Calculated properties

zinc-blende GaP (space group F-43m); GW (G0W0 from PBE); computed band gap: 2.06 eV; vs experimental value: band gap 2.27 eV
orthorhombic InS (space group Pnnm); GW (G0W0 from PBEsol); computed band gap: 1.52 eV; vs experimental value: band gap 2.11 eV (orthorhombic, single crystal, 10 K, optical absorption)
CdSiBi2 (space group I-42d); AM05; computed band gap: 0.00 eV
ordered Rb0.5Li0.5TaO3 (space group R32, rhombohedral); DFT-PBEsol; computed band gap: 2.35 eV
YLuO3 (space group P63/mmc); DFT-r2SCAN; computed band gap: 3.69 eV
PtNi4Si10 (space group Immm, orthorhombic); DFT-r2SCAN; computed band gap: 0.00 eV
arsenic pentaselenide (As2Se5) (space group Fdd2, orthorhombic); HSE03; computed band gap: 2.06 eV
Ca2GaTaN4 (space group P4mm, tetragonal); DFT-PBEsol; computed band gap: 0.74 eV